At the r2SCAN+D3(BJ) level, hexagonal Ga2SeS [#187] shows a lattice parameter a of 3.665 angstrom and a unit-cell parameter c of 15.80 angstrom.
According to rev-vdW-DF2, tetragonal Tl4CdOCl4 [#139] has a lattice parameter a of 11.19 angstrom and a unit-cell parameter c of 4.767 angstrom.
According to DFT (LDA), cubic ZnCd3Te4 [#215] has a lattice parameter a of 6.304 angstrom, a D_calc of 6.052 g/cm^3, an average nearest-neighbor distance of 2.674 angstrom and an average distance from Te to its 4 nearest neighbors of 2.731 angstrom.
At the DFT (r2SCAN) level, a F-on-O substitution (next to 1 Si) in sillimanite (Al2SiO5) [#62] (substitution level 1/20) shows a lattice parameter a of 7.715 angstrom, a unit-cell parameter b of 5.831 angstrom, a unit-cell parameter c of 7.561 angstrom, a mean separation between the doped site and its nearest neighbour (NN) of 1.759 angstrom and a relative variation of the volume per atom of 2.541 %.
According to DFT (PBEsol), a Hf-on-Ti substitution (next to 4 Mo and 6 Si) in orthorhombic NbMoTi2Si4 [#25] (substitution level 1/8) has a lattice parameter a of 3.234 angstrom, a unit-cell parameter b of 7.927 angstrom, a unit-cell parameter c of 4.622 angstrom, a ⟨dNN⟩ (dopant site, 10-fold coordination) of 2.749 angstrom and a relative variation of the volume per atom of 1.230 %.
At the DFT (PBEsol) level, an Al-on-Mg substitution (site 2 of 3) in monoclinic Mg3PAs [#6] (substitution level 1/18) shows a lattice parameter a of 4.202 angstrom, a unit-cell parameter b of 4.337 angstrom, a unit-cell parameter c of 6.182 angstrom, a ⟨dNN⟩ (dopant site, 4-fold coordination) of 2.493 angstrom and a relative variation of the volume per atom of -0.893 %.
At the DFT (PBEsol) level, orthorhombic chromium tetraboride (CrB4) [#71] shows a lattice parameter a of 2.829 angstrom, a unit-cell parameter b of 4.709 angstrom, a unit-cell parameter c of 5.464 angstrom, a D_calc of 4.344 g/cm^3, an average nearest-neighbor distance of 1.796 angstrom and a separation of the closest pair of atoms of 1.723 angstrom. Measurements on it find a = 2.866, b = 4.744, c = 5.477 Å (diffraction, on the paper's own axes). Measurements on CrB4 (Pnnm) find a density of 4.25 g/cm³ (theoretical density).
According to DFT (PBEsol), orthorhombic Ti3VO8 [#65] has a lattice parameter a of 6.461 angstrom, a unit-cell parameter b of 6.494 angstrom and a unit-cell parameter c of 5.828 angstrom.
According to DFT (PBEsol), an Y-on-Tb substitution in cubic TbLaCo4 [#216] (substitution level 1/4) has a lattice parameter a of 7.060 angstrom, a ⟨dNN⟩ (dopant site, 16-fold coordination) of 2.967 angstrom and a relative variation of the volume per atom of 0.526 %.
According to DFT (PBE), Al substituting for Si (site 2 of 2) in GeSi5N8 [I-4] (1 in 20) has a lattice parameter a of 6.549 angstrom, a unit-cell parameter c of 6.616 angstrom, a ⟨dNN⟩ (dopant site, 4-fold coordination) of 1.887 angstrom and a relative variation of the volume per atom of 0.746 %.
According to DFT (PBEsol), trigonal Sn5SiGe6 [#156] has a lattice parameter a of 4.262 angstrom and a unit-cell parameter c of 20.84 angstrom.
According to DFT (PBEsol), trigonal PbGe [#156] has a lattice parameter a of 3.894 angstrom and a unit-cell parameter c of 11.99 angstrom.
At the DFT (PBEsol) level, tetragonal CoCuAl2 [#123] shows a lattice parameter a of 2.843 angstrom and a unit-cell parameter c of 5.958 angstrom.
According to DFT (PBE), Pd substituting for Ni (site 2 of 2) in IrPtNi2Si4 [Pm] (under -1% of biaxial strain in the (100) plane (on the ordered crystal's own axes), 25% Pd) has a lattice parameter a of 5.474 angstrom, a unit-cell parameter b of 3.459 angstrom, a unit-cell parameter c of 5.816 angstrom, a ⟨dNN⟩ (dopant site, 10-fold coordination) of 2.642 angstrom and a relative variation of the volume per atom of 1.670 %.
According to DFT (PBE), monoclinic Lu4AlNbO10 [#9] has a lattice parameter a of 14.86 angstrom, a unit-cell parameter b of 6.854 angstrom and a unit-cell parameter c of 10.64 angstrom.
At the DFT (PBEsol) level, rhombohedral AlB4As5 [#160] shows a lattice parameter a of 3.473 angstrom, a unit-cell parameter c of 43.79 angstrom, a D_calc of 4.846 g/cm^3, an average nearest-neighbor distance of 2.101 angstrom and a separation of the closest pair of atoms of 2.068 angstrom.
According to DFT (PBE), orthorhombic GaAl4As5 [#44] has a lattice parameter a of 4.062 angstrom, a unit-cell parameter b of 20.30 angstrom and a unit-cell parameter c of 5.739 angstrom.
According to PBE+D3(BJ), monoclinic In3Se2S [#8] has a lattice parameter a of 20.11 angstrom, a unit-cell parameter b of 3.987 angstrom, a unit-cell parameter c of 9.421 angstrom, a D_calc of 5.227 g/cm^3, an average nearest-neighbor distance of 2.599 angstrom and an angle between the a and c axes of the conventional cell of 115.9 degrees.
According to DFT (PBE), Bi substituting for Zn in ZnSnO3 [C2/m] (1 in 6) has a lattice parameter a of 12.02 angstrom, a unit-cell parameter b of 3.275 angstrom, a unit-cell parameter c of 8.043 angstrom, a ⟨dNN⟩ (dopant site, 4-fold coordination) of 2.276 angstrom and a relative variation of the volume per atom of 2.064 %.
According to DFT (r2SCAN), monoclinic CdBiS2Br [#12] has a lattice parameter a of 13.07 angstrom, a unit-cell parameter b of 4.032 angstrom, a unit-cell parameter c of 9.653 angstrom, a D_calc of 6.078 g/cm^3, an average nearest-neighbor distance of 2.650 angstrom and an angle between the a and c axes of the conventional cell of 91.54 degrees. In experiments on CdBiS2Br (C2/m), a = 12.977 Å (293.15 K, X-ray diffraction, on the paper's own axes).
At the DFT (PBE) level, P substituting for S (site 4 of 5) in a sheet of W2MoS5Se (1 in 15) shows a lattice parameter a of 3.221 angstrom, a unit-cell parameter b of 16.72 angstrom, a thickness between the outermost atoms of 3.302 angstrom, a ⟨dNN⟩ (dopant site, 3-fold coordination) of 2.428 angstrom and a change in the in-plane area per atom of 0.808 %.
At the DFT (PBEsol) level, R8 elemental silicon shows a lattice parameter a of 9.380 angstrom, a unit-cell parameter c of 5.610 angstrom, a D_calc of 2.618 g/cm^3, an average nearest-neighbor distance of 2.362 angstrom and a minimum pair distance r_min (H atoms omitted) of 2.362 angstrom. When Si (α) is measured, the density is 2.33 g/cm³ (298 K).
At the DFT (PBE) level, karrooite (magnesium dititanate) [#63] shows a lattice parameter a of 3.753 angstrom, a unit-cell parameter b of 9.815 angstrom, a unit-cell parameter c of 10.12 angstrom, a D_calc of 3.562 g/cm^3, an average nearest-neighbor distance of 1.899 angstrom and a separation of the closest pair of atoms of 1.811 angstrom. Experimentally, it has a = 3.745, b = 9.728, c = 9.99 Å (diffraction, on the paper's own axes) and a density of 3.58 g/cm³.
At the DFT (PBEsol) level, an In-on-Sn substitution in monoclinic SnSi2O6 [#5] (substitution level 1/4) shows a lattice parameter a of 9.289 angstrom, a unit-cell parameter b of 4.868 angstrom, a unit-cell parameter c of 5.694 angstrom, a ⟨dNN⟩ (dopant site, 4-fold coordination) of 2.024 angstrom and a relative variation of the volume per atom of 1.304 %.